Formula  Symmetry  System  lab value  Theory  Calculated minimum direct band gap [eV]
W3MoS8  P-6m2  +2.4% uniaxial strain along [0001]  Mo0.25W0.75S2 (alloy, P63/mmc): band gap = 2.27 eV (1 layer, 300 K, scanning tunnelling spectroscopy)  B3LYP  2.522
ideal beta-cristobalite GeO2  Fd-3m  -  GeO2 (rutile, P42/mnm): band gap = 4.6 eV (single crystal, spectroscopic ellipsometry)  r2SCAN+D3(BJ)  3.623
Cs3LuBr6  Fm-3m, no. 225  P = 0.5 GPa  -  PBE0@PBE  6.037
NaMgAs  P4/nmm, no. 129  P = 1 GPa  -  GW (G0W0 from LDA)  1.761
K2ClBr  R-3m, no. 166  uniaxially strained by +3% along [11-20]  -  GW (G0W0 from PBE)  7.164
Mg3Hg5S7Se  P3m1  -  -  HSE06@PBE  0.819
Mo2Se3Te  P3m1, no. 156  (0001) in-plane biaxial strain of +2.4%  Mo2Se3Te (alloy, P63/mmc): optical gap = 1.42 eV (1 layer, photoluminescence peak)  HSE06@PBE  1.416
molybdenum ditelluride (MoTe2)  -  2D slab  -  HSE06 hybrid DFT  1.597
hafnium titanate (HfTiO4)  C2/m, no. 12  (001) in-plane biaxial strain of +4.5%  -  r2SCAN meta-GGA  3.476
zinc silicon nitride (ZnSiN2)  R3m, no. 160  (0001) in-plane biaxial strain of +1.2%  -  PBE0@PBE  2.782
MoSeTe  P-6m2, no. 187  (0001) in-plane biaxial strain of -1%  -  r2SCAN meta-GGA  0.682
Ga3AlN4  Cm, no. 8  uniaxially strained by -1.2% along [001]  Ga3AlN4 (alloy, P63mc): band gap = 3.95 eV (film, 106 nm, 300 K, spectroscopic ellipsometry)  GLLB-SC  3.921